Calculated properties

Ni₃TeO₆ (trinickel tellurate) (Pc) by r2SCAN -> ΔE_f -1.14 eV per atom [expt.: Ni3TeO6 (R3): formation enthalpy = -1265 kJ/mol, or -1.311 eV/atom (powder, 298 K, transpiration vapour pressure)]
AlFe₂IrNi (I4mm) by r2SCAN -> ΔE_f -0.39 eV per atom
KScTa2O7 (I-4m2) by HSE06 -> ΔE_f -3.03 eV per atom
AuBiCa₂ (Fm3̄m) by r2SCAN+rVV10 -> ΔE_f -0.92 eV per atom
BiCNTh₂ (Cmme) by r2SCAN -> ΔE_f -0.91 eV per atom
Zr3Ni3Sb4 (I-43d) by PBE -> ΔE_f -0.66 eV per atom
KNaO₄S (P3m1) by HSE06 -> ΔE_f -1.90 eV per atom
LiMn₃O₆ (Pnnm) by r2SCAN+U -> ΔE_f -1.96 eV per atom
Na2MoTcO6 (I4/m) by r2SCAN -> ΔE_f -2.02 eV per atom
InNa₃O₈V₂ (C2/m) by r2SCAN -> ΔE_f -2.37 eV per atom
ordered Hf₀.₇₅Zr₀.₂₅N (Pm3̄m) by PBE -> ΔE_f -1.67 eV per atom
BMgNi (P6₂22) by r2SCAN -> ΔE_f -0.16 eV per atom
Pb₂ZrTiO₆ (lead zirconate titanate 50/50) (Pmm2) by HSE06 -> ΔE_f -2.44 eV per atom
Tl2AuCrF6 (Fm-3m) by r2SCAN+U -> ΔE_f -2.08 eV per atom
CaFe₂O₆Si (Cc) by r2SCAN+U -> ΔE_f -2.48 eV per atom
Al₂PbTe₄ (I4̄) by r2SCAN+rVV10 -> ΔE_f -0.47 eV per atom
HLu₂NbO₆ (P1̄) by r2SCAN -> ΔE_f -3.16 eV per atom
Br₃KMg (Pnma) by r2SCAN -> ΔE_f -1.84 eV per atom
FeNbO₆Ti (Pna2₁) by r2SCAN+U -> ΔE_f -2.66 eV per atom
Fe₂B (iron hemiboride) (Pnnm) by PBE -> ΔE_f -0.05 eV per atom [expt.: Fe2B (I4/mcm): formation enthalpy = -71.13 kJ/mol, or -0.2457 eV/atom (298 K)]
GeO₈P₂Sr (C2/m) by r2SCAN -> ΔE_f -2.55 eV per atom
Ge(SO₄)₂ (germanium(IV) sulfate) (P2₁/c) by r2SCANh -> ΔE_f -1.39 eV per atom
beta-molybdic oxide by r2SCAN -> ΔE_f -2.07 eV per atom [expt.: MoO3 (molybdite, Pnma): formation enthalpy = -745.2 kJ/mol (298 K)]
KFeS₂ (potassium iron disulfide) (C2/c) by r2SCAN+rVV10 -> ΔE_f -1.03 eV per atom
LiF (lithium fluoride) (P6₃/mmc) by HSE06 -> ΔE_f -3.06 eV per atom [expt.: LiF (rock-salt, Fm-3m): formation enthalpy = -617 kJ/mol, or -3.2 eV/atom (sum of Born-Haber cycle steps)]
CaRhAs (Pnma) by r2SCAN -> ΔE_f -0.98 eV per atom
CCl₂O₃Tl₄ (Amm2) by PBEsol -> ΔE_f -1.06 eV per atom
FeLaMoO₆ (P2₁/m) by r2SCAN -> ΔE_f -2.50 eV per atom
F₆InNaNi (P3̄1c) by r2SCAN+U -> ΔE_f -2.69 eV per atom
BaCuScSe3 (Cmcm) by r2SCAN -> ΔE_f -1.74 eV per atom
O₆Tl₃V (Cm) by r2SCAN+rVV10 -> ΔE_f -1.29 eV per atom
BaCo₂O₄ (C2) by r2SCAN+U -> ΔE_f -1.71 eV per atom